MnZnS2 [Cm], -0.75% biaxial strain in the (001) plane / DFT-PBEsol (remark: doubtful) / electron effective mass 2.14 m0
Ge1 Si1 Sn2 [R3m], -2% strain applied along the [0001] axis / DFT (LDA) / cell parameter a 4.242 Å / lattice constant c 20.73 Å / crystallographic density D_x 5.216 g/cm3 / avg. NN distance r_NN 2.549 Å / minimum first-shell coordination distance d_min of Ge 2.526 Å / d_max from Ge to its first coordination shell 2.598 Å
CsPbBr2Cl [P4/mmm], +2% biaxial strain in the (110) plane / AM05 / theoretical direct band gap 1.613 eV [experiment: unstrained CsPbBr2Cl (alloy, Pnma): band gap = 2.59 eV]
Ge1 O8 Si2 Sn1 [Imm2], -1% (010) biaxial strain / DFT-r2SCAN / directionally averaged hole effective mass (harmonic mean) 1.360 m0
Hf1 Mo3 N4 [P3̄m1] / DFT-r2SCAN / cell parameter a 2.899 Å / lattice constant c 11.44 Å / crystallographic density D_x 10.42 g/cm3 / avg. NN distance r_NN 2.193 Å / minimum first-shell coordination distance d_min of N 2.178 Å / d_max from N to its first coordination shell 2.250 Å
C2 Nb1 Si1 [R3m] / PET-OMat-S (machine-learned potential) / ΔH_f 0.13 eV per atom
Ca1 Te3 Zr1 [P6₃/mmc] / DFT-PBE / V/N 32.7 Å³ per atom
Hf1 Mo4 N5 [C2/m] / DFT-r2SCAN / N(E) within ~0.2 eV of E_F 0.339 states/eV per atom
B1 N4 Sc3 [Amm2] / DFT-HSE06 / theoretical direct band gap 1.579 eV
trigonal Se / vdW-DF-cx / V/N 24.2 Å³ per atom [experiment: volume = 27.10 Å³/atom (diffraction)]
Co4 Mn2 Sb1 Si1 [R3̄m] / PET-OMat-S (machine-learned potential) / wavenumber of the lowest-lying optical phonon at the Brillouin zone centre (negative if imaginary) 131.6 1/cm
C1 Na2 Te1 Zn2 [Pmm2] / DFT (LDA) / V/N 19.9 Å³ per atom
Ba2ZrTiO6 [P4/mmm] / DFT (LDA) / theoretical band gap 1.77 eV [experiment: Ba2ZrTiO6 (alloy, Pm-3m): band gap = 3.3 eV (diffuse reflectance)]
TiWAl2 [Pmmm] / DFT-PBEsol / ΔH_f -0.22 eV per atom
Co3 Pt1 [Pm3̄m], external pressure of 15 GPa / EAM (force field) / wavenumber of the lowest-lying optical phonon at the Brillouin zone centre (negative if imaginary) 164.7 1/cm
Cd1 Hg1 O2 [R3m] / SevenNet-l3i5 (machine-learned potential) / V/N 17.9 Å³ per atom [experiment: Cd1 Hg1 O2 (C2/m): volume = 15.04 Å³/atom (diffraction)]
Cr4 In2 O9 [Pbam] / PBE+U / cell parameter a 7.616 Å / lattice constant b 7.790 Å / lattice constant c 6.274 Å
zinc-blende InP [F-43m] / DFT-PBE / V/N 26.4 Å³ per atom [experiment: volume = 25.27 Å³/atom (diffraction)]
YLuSi2O7 [C2], at 1.5 GPa / DFT-PBEsol / V/N 12.6 Å³ per atom
elpasolite Cs₂LiYCl₆ [Fm3̄m], -1.6% strain applied along the [001] axis / DFT-PBE / E_strained − E_unstrained 0.409 meV atom⁻¹ / longitudinal stress in uniaxial tension (+) or compression (−) -0.262 GPa
Sn2ZrTiO6 [P4/mmm] / DFT-PBEsol / ΔH_f -2.31 eV per atom
C1 N1 Ta1 V1 [P6̄] / SCAN (remark: doubtful: it includes the strain energy of another functional's geometry) / ΔH_f -0.65 eV per atom
GeSi2O6 [C2], -0.5% biaxial strain in the (001) plane / HSE06@PBE / theoretical direct band gap 6.693 eV
GaYN2 [P3m1] / DFT-PBE / ΔH_f -0.87 eV per atom